cubic ZnSe by DFT-PBE → cell volume per atom 23.5 A^3/atom [expt.: volume 22.76 Å³/atom (diffraction)]
Ag1 Al1 Cu1, thin (100)-oriented layer, ≈8-Å-thick layer by DFT (r2SCAN) (remark: doubtful) → N(E) within ~0.2 eV of E_F 0.275 states/eV per atom
Mn1 P1, thin (100)-oriented layer, ~8 Å thick, outermost P replaced by As by DFT (LDA) → magnetic moment 1.09 Bohr magnetons per atom
epsilon-GaSe, freestanding sheet, 1-layer by r2SCAN+D3(BJ) (remark: doubtful: it includes the strain energy of another functional's geometry) → ΔE_f -0.63 eV per atom
Hf2 K1 La1 O6 (I-42m) by SevenNet-l3i5 (machine-learned potential) → cell volume per atom 13.8 A^3/atom
Au3 K2 (Immm), (100) surface, 7.3 Å thick by DFT-PBEsol → average distance from each atom to its closest neighbor 2.942 Å, slab thickness d between the centres of the outermost atoms 5.478 Å, closest atom–atom distance 2.638 Å
Al1 C1 Nb1 Ti1 (P-3m1), (11-20) surface, 4.6 Å thick by DFT (r2SCAN) → N(E) within ~0.2 eV of E_F 0.645 states/eV per atom
wurtzite GaN (P63mc), (10-10) surface, 11.0 Å film by DFT-PBEsol → γ_surf 1.77 J/m2
Se1 Te1 W1 (P63mc) by DFT (r2SCAN) (remark: doubtful: it includes the strain energy of another functional's geometry) → ΔE_f -0.33 eV per atom
Ag3In (P-3m1), neutral Ag vacancy (next to 9 Ag and 3 In), 36-atom cell by DFT (r2SCAN) (remark: doubtful) → N(E) within ~0.4 eV of E_F 0.281 states/eV per atom
r-BN (R3m) by DFT (LDA) → electron band mass 0.50 mₑ
SrSnO3 (R-3), In substituting for Sn, 1 in 6 by AM05 → calculated largest spacing between adjacent energy levels near the Fermi level 2.664 eV, calculated energy gap between occupied and unoccupied states 0.000 eV [expt.: undoped SrSnO3 (orthorhombic perovskite, Pnma): band gap 4.27 eV (indirect)]
C3 Nb1 Ta2 (P-62m), (10-11) surface, 7.5 Å thick by optB88-vdW → N(E) within ~0.2 eV of E_F 0.349 states/eV per atom
MnZrO3 (R3c), Ga substituting for Mn, 1 in 8 by DFT-PBE → lattice parameter a 5.392 Å, lattice parameter c 14.56 Å, mean distance between the dopant and its 6 nearest neighbours 2.075 Å, atomic volume change ΔΩ/Ω_0 -0.440 %
N3 Ti2 Zr1 (P-3m1), neutral V_Zr defect, 24-atom supercell, elemental reference states by DFT-PBEsol → formation energy E_f 3.20 eV
MgZn2S3 (Cc), (010) surface, 11.5 Å film by DFT (LDA) → γ_surf 0.68 J/m2
In1 N5 Sc2 Y2 (Cm), neutral V_Y defect (site 2 of 2), 30-atom supercell by DFT-PBEsol → average outward displacement of the defect's nearest neighbors 0.140 Å, maximum host-atom displacement Δr_max 0.208 Å
O6 P2 Zn1 (C2/c), (001) surface, 9.5 Å thick by PBE0@PBE → calculated band gap 5.17 eV
Ba1 Ca1 O6 Ru1 Ti1 (Pmmm) by RPBE+U (remark: doubtful: it includes the strain energy of another functional's geometry) → E_mix (ref. Ba2TiRuO6 and Ca2TiRuO6, both P4/mmm) 5.697 meV/atom
Al3 B1 P4 (P-43m) by DFT (LDA) → optical birefringence (extraordinary minus ordinary) 0.000
stishovite (SiO2), (001) surface, 6.7 Å thick by hybrid DFT (HSE06) → ionization energy 8.01 eV [expt.: SiO2 (amorphous): ionisation energy 9.4 eV]
Ge1 N8 Si5 (I-4), Ce_Si defect (site 2 of 2), 1-in-10 replacement by DFT-PBE → ΔE_sub 0.33 eV
Al1 In1 N1 Sb1 (R3m), neutral In_Al defect, 28-atom supercell by DFT (r2SCAN) → average outward displacement of the defect's nearest neighbors 0.149 Å, maximum host-atom displacement Δr_max 0.187 Å
TaMoN2 (P-3m1) by AM05 → N(E) within ~0.2 eV of E_F 0.382 states/eV per atom, average Fermi velocity 6.325 10⁵ m/s